r2SCAN gives CrAuSe₂ in R3̄m an electron band mass of 0.69 mₑ. r2SCAN predicts that Ga₅Rh₆Mg in Immm has a resistivity × MFP, worst axis of 25.4 ×10⁻¹⁶ Ω m². r2SCAN gives Cu₃Pd₉La in C2/m a CIELAB lightness L* of 79, a redness (a*) of 2, a color parameter b* of 1 and a colour coordinate C* (CIELAB) of 2. r2SCAN+U shifted to the HSE06 gap gives Ni₂GdO₄ in C2/c a theoretical absorption onset relative to the band gap of 0.04 eV, an E_onset (direct absorption, α = 10/μm) of 2.72 eV, an α at 589 nm (direct transitions only) of 0.00 per μm and an ideal solar conversion efficiency of a 0.5 micron thick PV cell without phonon-assisted absorption of 14.7 %. r2SCAN gives Al₃Ni₄Ti₂ in P3̄m1 a mean Ti Bader volume of 9.8 Å^3, a mean Ni Bader volume of 17.2 Å^3 and a mean Al Bader volume of 9.2 Å^3. r2SCAN+rVV10 shifted to the HSE06 gap gives C₃₆H₃₄O₄ in P1̄ an α at 589 nm (direct transitions only) of 0.00 per μm and an ideal solar conversion efficiency of a 0.5 micron thick PV cell without phonon-assisted absorption of 16.8 %. r2SCAN+rVV10 gives C₆H₁₀N₈S₂ in C2/c a mean C Bader volume of 8.5 Å^3, a mean H Bader volume of 5.9 Å^3, a mean N Bader volume of 12.5 Å^3 and a mean S Bader volume of 25.0 Å^3. r2SCAN gives Y2Al2Sn in Cmmm an average QTAIM charge of Y of 1.40 e, an average QTAIM charge of Al of -0.73 e and an average QTAIM charge of Sn of -1.33 e. r2SCAN + SOC predicts that tetragonal zirconia has a r2SCAN band gap with spin-orbit coupling of 4.60 eV. When it is measured, the band gap is 5.8 eV (tetragonal). HSE06 predicts that lithium magnesium germanate in Pmn2₁ has a theoretical VBM–CBM gap of 5.85 eV. In the lab, it shows a band gap of 5.47 eV (orthorhombic Pmn2_1, powder, 300 K, diffuse reflectance spectroscopy). r2SCAN+rVV10 shifted to the HSE06 gap gives GaInSr₂Se₅ in Cmc2₁ a refractive index along the a axis at 589 nm of 2.91, a n (E ∥ b, λ = 589 nm) of 2.75 and an index of refraction along c at a wavelength of 589 nm of 2.96. r2SCAN predicts that the 99Ru Mössbauer spectrum of Zn₄RuNi₅ in P4/mmm has a δ_IS (Ru, rel. to Ru metal) of -0.01 mm/s, a Mössbauer quadrupole coupling of ruthenium of -0.09 mm/s, a V_zz(Ru) of -1.10 ×10²¹ V/m² and an asymmetry parameter of the electric field gradient at Ru of 0.00.